{"compound": "In4Sb3As", "space_group": "P-43m", "method": "HSE06 with spin-orbit coupling", "HSE06 band gap including spin-orbit coupling [eV]": 0.00}
{"compound": "siliceous ferrierite (silica)", "space_group": "Immm, No. 71", "method": "hybrid DFT (HSE06)", "theoretical smallest direct band-gap energy E_g,dir [eV]": 7.48, "lab value": "SiO2 (P42/mnm): optical gap 8.75 eV (single crystal, 290 K, optical absorption threshold)"}
{"compound": "rhombohedral Nb14Al28C35N", "space_group": "R3, No. 146", "system": "no spin", "method": "DFT (r2SCAN)", "theoretical band gap [eV]": 0.0}
{"compound": "PdGeSb", "space_group": "Pbca", "method": "r²SCAN+rVV10", "shear modulus [GPa]": 55, "tensile modulus [GPa]": 140}
{"compound": "NbGaSi", "space_group": "Cmcm", "system": "(010) surface, slab: large", "method": "the study of adsorption in HSE06 (starting from r²SCAN's structures)", "adsorption energy E_ads of O at the HSE06 level [eV]": -0.111}
{"compound": "monoclinic BaGa4O7", "space_group": "C2/c, No. 15", "system": "(11-1)-oriented surface", "method": "DFT (r2SCAN)", "remark": "perhaps lowered by a distortion", "surface formation energy [J m⁻²]": 1.1}
{"compound": "monoclinic Cs2NaVO4", "space_group": "P21/m, No. 11", "method": "r²SCAN+rVV10", "net magnetization [μB per atom]": 0.0}
{"compound": "C4H4O3N2", "space_group": "P212121", "method": "r²SCAN+rVV10", "net magnetization [μB per atom]": 0.0}
{"compound": "Cd8Zn3ReTe12", "space_group": "P1", "method": "r²SCAN+rVV10", "formation energy [eV atom⁻¹]": -0.3}
{"compound": "tetragonal CeZnSbO", "space_group": "P4/nmm, No. 129", "method": "DFT (r2SCAN)", "ρ_calc [g/cc]": 6.80, "formation energy ΔE_cp relative to the most competing phases [meV atom⁻¹]": -35, "atomisation energy per atom [eV atom⁻¹]": 4.59, "total DOS at the Fermi energy [per eV per atom]": 0.03}
{"compound": "beta-NbPt3", "system": "(201)-oriented surface", "method": "DFT (r2SCAN)", "surface formation energy [J m⁻²]": 2.2}
{"compound": "tetragonal Sr2ZnN2", "space_group": "I4/mmm, No. 139", "method": "first-order quasi-harmonic phonons in HSE06 (with r²SCAN's k-mesh correction)", "mean atomic volume at 300 K from the HSE06 hybrid functional with lattice vibrations included [Å³ per atom]": 19.27, "fraction of the positive contribution to thermal expansion canceled by modes with negative Grüneisen parameters at 300 K (HSE06) [%]": 0.00, "lab value": "volume 19.24 Å³/atom (diffraction)"}
{"compound": "orthorhombic SnGeO4", "space_group": "Cmmm, No. 65", "method": "HSE06, on the structure from rev-vdW-DF2, of the electrons alone, at long wavelengths", "index of refraction calculated with HSE06": 2.011, "birefringence at the HSE06 level": 0.094}
{"compound": "orthorhombic Ti3CSe", "space_group": "Cmcm, No. 63", "method": "DFT (r2SCAN)", "formation energy [eV atom⁻¹]": -1.0}
{"compound": "chalcopyrite cadmium silicon arsenide", "space_group": "I-42d, No. 122", "method": "an optimally tuned hybrid (PBE-based)", "tuned short-range Fock exchange fraction α [%]": 25.2, "spread of the WF selected for tuning [Å²]": 3.39}
{"compound": "cubic SrTh31", "space_group": "Pm-3m, No. 221", "method": "DFT (r2SCAN)", "formation energy [eV atom⁻¹]": 0.0}
{"compound": "LiAgCl4", "space_group": "C2/c", "method": "hybrid DFT (HSE06)", "theoretical band gap [eV]": 1.7}
{"compound": "trigonal Sc3PtCu2", "space_group": "P-3m1, No. 164", "method": "DFT (r2SCAN)", "√⟨v_F²⟩ [10⁵ m/s]": 4.66, "plasma frequency along the a axis [eV]": 4.29, "plasma frequency along the b axis [eV]": 4.29, "c-axis plasma frequency [eV]": 4.24}
{"compound": "Na2ZrO3", "space_group": "C2/c", "method": "DFT (r2SCAN)", "ρ_calc [g/cc]": 4.26, "formation energy ΔE_cp relative to the most competing phases [meV atom⁻¹]": 44, "atomisation energy per atom [eV atom⁻¹]": 5.49, "lab value": "Na2ZrO3 (hexagonal): density 4 g/cm³"}
{"compound": "triclinic Cd4Te6O13Cl6", "space_group": "P-1, No. 2", "system": "interstitial copper atom", "method": "the study of a defect in DD-RSH-CAM (with r²SCAN+rVV10's lattice and size correction)", "E_C − E_D (DD-RSH-CAM) [eV]": 1.90, "E_A − E_VBM of the defect (DD-RSH-CAM) [eV]": 3.93, "distance of the deepest charge transition level from the closer band edge, calculated with DD-RSH-CAM [eV]": 2.29}
{"compound": "orthorhombic La2ZnO4", "space_group": "Pnma, No. 62", "method": "DFT (r2SCAN)", "high-frequency relative permittivity": 3.88, "frequency of the lowest Γ-point optical mode [cm⁻¹]": 50, "highest Γ-point phonon frequency including LO–TO splitting [cm⁻¹]": 673}
{"compound": "tetragonal FeTiSbO6", "space_group": "P42nm, No. 102", "method": "r²SCAN+U", "theoretical band gap [eV]": 2.2}
{"compound": "Zr5Al3N", "space_group": "P63/mcm", "system": "(21-30) surface", "method": "DFT (r2SCAN)", "vacuum work function [eV]": 4.5}
{"compound": "cubic Gd3AlC", "space_group": "Pm-3m, No. 221", "system": "(100)-oriented surface", "method": "DFT (r2SCAN)", "r2SCAN E_ads(NH3, molecular) [eV]": -0.65}